Simulation summary

Formula  Space group  Case  Theory  Remark  Result  measured
La3 Sr1 Te4  Pm-3m, No. 221  -  r2SCAN+rVV10  -  E_f -1.87 eV atom⁻¹  -
H8 Na6 Rh1  Fm-3m, No. 225  -  r²SCAN  -  Allen-Dynes logarithmic average frequency ωln calculated with the r2SCAN functional 27.9 meV; electron–phonon coupling constant times mean square phonon energy in r2SCAN 2280 meV²  -
Ba4 Fe1 O12 Os2 Sr1  C2/m, No. 12  -  r2SCAN+U  -  highest magnetic moment on any atom 3.86 μ_B; magnetization 0.00 T; magnitude of the spin polarization at the Fermi level 0.00 %; energy gain of the FM state over the most stable alternative spin configuration -92 meV per magnetic atom  -
CaV2O6  C2/m  -  r2SCAN+U  without LO-TO splitting  top zone-centre optical mode 1001 1/cm  highest zone-centre phonon = 958 cm⁻¹ (powder, Raman spectroscopy)
ordered In0.5Al0.5P  I-42d, No. 122  bands: hse06, direction: fastest, kelvin: 300, field: 100, length: 50, height: 0.02  ensemble Monte Carlo (on r2SCAN's valleys corrected by HSE06, with an input set by hand)  with an input chosen by hand  electron mobility parallel to the electric field (Monte Carlo) 330 cm2/V·s  -
Bi2 Ca1  Cmcm, No. 63  -  r²SCAN  -  median-to-maximum ratio of the plasma frequencies along the three principal axes 0.91; solar absorptance of a flat surface 34 %; visible light transmission (VLT) at 10 nm film thickness 26 %; localized surface plasmon resonance quality factor −ε1/ε2 at 633 nm 0.36; 633 nm reflectivity 63 %; reflectance contrast between polarisations at 633 nm 13 points  -
ottemannite ditin trisulfide  Pnma, No. 62  (0 0 1)-oriented surface  r2SCAN+rVV10  -  E_vac − E_VBM 5.47 eV  Sn2S3 (Pnma): ionisation energy = 4.66 eV (single crystal, XPS valence band edge and secondary electron cutoff)
Bi1 Se2 Si1  R-3m, No. 166  (10-14)-oriented surface  r2SCAN+rVV10  perhaps lowered by a distortion  surface energy 0.29 J/m2  -
Cd3 S1 Se2  Cc, No. 9  (3 3 -1)-oriented surface  r2SCAN+rVV10  -  surface energy 0.51 J/m2  -
InSn  I41md  -  GGA-PBEsol  -  volume 26.7 Å3/atom  -
Ba6 O11 Pd1 Ti2  Immm, No. 71  gap: HSE06, wavelength: 589, thickness: 500  r2SCAN with independent particles and HSE06's gap, where absorption reaches 1 per μm  by direct transitions alone, 1.22 eV above the indirect gap  photon energy at α = 1 × 10⁴ cm⁻¹ 3.12 eV  -
Ca2 Ir1 Sr3 Zr1  P4/nmm, No. 129  -  r²SCAN  -  E_f -0.27 eV atom⁻¹  -
half-Heusler ZrIrAs  -  temperature: 300, bands: hse06, carriers: holes, doping: 19  perturbation theory (r2SCAN)  -  optical dielectric constant (AMSET input) 16.7  -
Bi1 K1 Mg1  P4/nmm, No. 129  -  r2SCAN+rVV10  -  density 4.57 g cm⁻³; energy relative to competing phases -153 meV per atom; atomisation energy per atom 2.38 eV atom⁻¹  -
ordered Ge0.25Si0.75  R-3m, No. 166  -  DD-r2SCANH with spin-orbit coupling  -  computed band gap Eg 1.00 eV  -
Fe1 Mg1 O4 Rh1  Imma, No. 74  (1 0 1)-oriented surface  r2SCAN+U  may be polar  surface energy 1.73 J/m2  -
Al1 F5 H1 K2 O1  P2, No. 3  -  r²SCAN  -  net magnetization 0.00 μB/atom  -
Ba1 Sc1 Si1  P4/nmm, No. 129  (0 0 1)-oriented surface  r2SCAN+rVV10  -  E_vac − EF 2.58 eV  -
Nb1 Ru3 Ta2  Pmma, No. 51  -  r2SCAN, from the Fermi surface  -  ⟨ωp⟩ 4.30 eV  -
LiNi7O8  P-1  -  r²SCAN  the magnetic order is undecided  net magnetization 0.00 μB/atom  -
P2 S1 Y4  R-3m, No. 166  (01-15)-oriented surface  r²SCAN  -  E_vac − EF 2.88 eV  -
Ba2 Cs1 O8 Tl1 V2  P21, No. 4  temperature: 300, mass of: Tl, mass: 132.9  Boltzmann equation in r2SCAN, with Tl's mass set to 132.9  -  off-diagonal share of the phonon thermal conductivity at 300 K from r2SCAN Boltzmann transport with one atomic species assigned a different mass 49.84 %; four-phonon contribution to the total scattering rate of heat-carrying phonons at 300 K with one element's mass modified (BTE, r2SCAN) 25.6 %; κ-weighted median phonon MFP at 300 K with mass substitution on one element (Boltzmann transport, r2SCAN meta-GGA) 4.0 nm; lattice thermal conductivity along the a axis at 300 K from the Boltzmann transport equation in r2SCAN with the atomic mass of one element changed 0.62 W m⁻¹ K⁻¹; b-axis lattice thermal conductivity at 300 K (BTE, r2SCAN) with the atomic mass of one element changed 0.52 W m⁻¹ K⁻¹; c-axis lattice thermal conductivity at 300 K from the Boltzmann transport equation in r2SCAN with the atomic mass of one element altered 0.54 W m⁻¹ K⁻¹  -
ThHfZr2TeS11  Pm  -  r2SCAN+rVV10  -  volume 22.6 Å3/atom  -
CsTaW6SbO24(NO2)  R3  element: O  r2SCAN+U, with a core hole and no reference  -  mean EB(O 1s) in r2SCAN+U with a core hole 528.47 eV  -